DFT results

Compound; Space group; Case; Functional; Remark; Result; experimental value
Co3Ga4; R-3m; -; r²SCAN; -; average volume per atom 13 Å³ per atom; -
silicon monotelluride (SiTe); R3m; -; r2SCAN+rVV10; -; "mass density 5.22 g/cm^3; energy above the convex hull of competing phases 316 meV atom⁻¹; cohesive energy (E_coh) 3.43 eV atom⁻¹"; -
LaScSe₃; Pnma; substitutional tungsten on the lanthanum site; the study of a defect in HSE06 (with r2SCAN's lattice and size correction); -; "HSE06 donor ionization energy 0.53 eV; HSE06 trap depth of the deepest defect level, relative to the nearest band edge 0.04 eV"; -
Ca2CoTeO6; P21/c; -; r2SCAN+U; -; surface oxygen vacancy formation energy 3.13 eV; -
Na₂O₃V; Pnma; -; r²SCAN; -; bulk modulus 72 GPa; -
ScTiGe; I4/mmm; (001) surface; r²SCAN; on (001), next to Sc; r²SCAN co-adsorption energy of adjacent CH₄ fragments 0.59 eV; -
FeV; Pm3̄m; (1 1 0) surface; r²SCAN; on (110), next to Fe and V; "energy barrier for N₂ dissociation from the molecularly adsorbed state (r²SCAN) 0.47 eV; r²SCAN co-adsorption energy of adjacent N₂ fragments -1.70 eV; transition-state (TS) energy for N₂ splitting at the r2SCAN level -1.040 eV"; -
BaB2S4; Cc; -; G0W0 with spin-orbit coupling; -; calculated band gap 4.3 eV; -
AlTeY₂; Cmcm; -; r2SCAN+rVV10; -; average volume per atom 27 Å³ per atom; -
ordered Sn₀.₁₂₅Ge₀.₈₇₅Te; R3m; substitutional bismuth on the tellurium site; the study of a defect (r2SCAN+rVV10, against HSE06's band edges); -; ΔHf of the defect at EF = E_VBM + Eg/2 in its most favorable growth limit 0.96 eV; -
Cs₆MgO₄; P6₃mc; (101̄0) surface; r2SCAN+rVV10; -; VBM depth below vacuum 1.5 eV; -
BaCuSn₃; I4mm; -; r²SCAN; -; average volume per atom 27 Å³ per atom; -
AgErSn₂; P4/mmm; -; r2SCAN+rVV10; -; "shear modulus G 27 GPa; Young's modulus E 73 GPa"; -
PbS₂Tl₂; P3̄m1; -; r2SCAN+rVV10; -; magnetic moment per atom 0.0 Bohr magnetons per atom; -
Ge₇In₁₆Te₃₂Zn; I4̄; (1 0 0) surface; r²SCAN; perhaps lowered by a distortion; specific surface energy 0.2 J/m^2; -
Ga₂HfPd; Pnma; (2 1 1) surface; r²SCAN; -; specific surface energy 1.5 J/m^2; -
AgPtS₂Sb; Cmc2₁; sulfur-site vacancy; r2SCAN, against HSE06's band edges; -; "acceptor ionization energy 0.59 eV; deepest defect level measured from the nearest band edge 0.13 eV"; -
Ni3PdGe4; P21/m; -; r²SCAN; -; bulk modulus 146 GPa; -
Al₆Cu₆Mg; Immm; (1 0 1) surface; r²SCAN; -; specific surface energy 1.3 J/m^2; -
TmBiTe3; R3m; -; r2SCAN+rVV10; -; ΔEf -0.9 eV atom⁻¹; -
Zn3V2TeO10; P21/c; -; r²SCAN; -; bulk modulus 70 GPa; -
SrCa2CdO4; Cmmm; (201) surface; the study of adsorption in HSE06+D4 (starting from r2SCAN's structures); -; adsorption energy of fluorine from HSE06 with the D4 dispersion correction 0.907 eV; -
niobium monoselenide (NbSe); P6̄m2; -; r2SCAN+rVV10; -; bulk modulus 163 GPa; -
Ca₃Hg; Pnma; -; r²SCAN; -; ΔEf -0.3 eV atom⁻¹; formation enthalpy -118 kJ/mol (298 K, Knudsen effusion mass spectrometry)
α-SnS; Pnma; (100) surface; r2SCAN+rVV10; -; "semilocal ionisation potential IP = E_vac − EV 4.57 eV; electron affinity Eea calculated with a semilocal XC functional 3.60 eV"; ionisation energy 4.71 eV (single crystal, (100) face, XPS valence band edge and secondary electron cutoff), electron affinity 3.78 eV (orthorhombic (GeS-type, Pnma), (100) face, photoemission plus optical absorption)
ordered KMg₀.₅Zn₀.₅F₃; P4/mmm; -; r2SCAN+rVV10; -; conduction-band effective mass 0.55 m_e; -
BiCZr₂; P6₃/mmc; -; r2SCAN, with faces that a learned potential relaxed and DFT didn't; -; energy of formation of a 5 nm nanocrystal based on surface slabs optimised with an ML potential instead of DFT -0.525 eV atom⁻¹; -
TeZr₃; I4̄; -; r²SCAN; -; "mass density 7.25 g/cm^3; energy above the convex hull of competing phases -20 meV atom⁻¹; cohesive energy (E_coh) 5.41 eV atom⁻¹; electronic DOS g(EF) 0.70 per eV per atom"; -
CuPt-ordered InGaP2; R3m; -; r²SCAN; -; "mass density 4.45 g/cm^3; energy above the convex hull of competing phases 42 meV atom⁻¹; cohesive energy (E_coh) 3.41 eV atom⁻¹"; -
IrSSn; P2₁/c; -; r²SCAN; -; calculated band gap 0.7 eV; -
Sr4Ca11AgO16; I4/mmm; -; r²SCAN; -; "shear modulus G 54 GPa; Young's modulus E 139 GPa"; -
TiTe5; Cmcm; -; vdW-DF3-opt2; -; "mass density 6.08 g/cm^3; electronic DOS g(EF) 0.219 per eV per atom"; -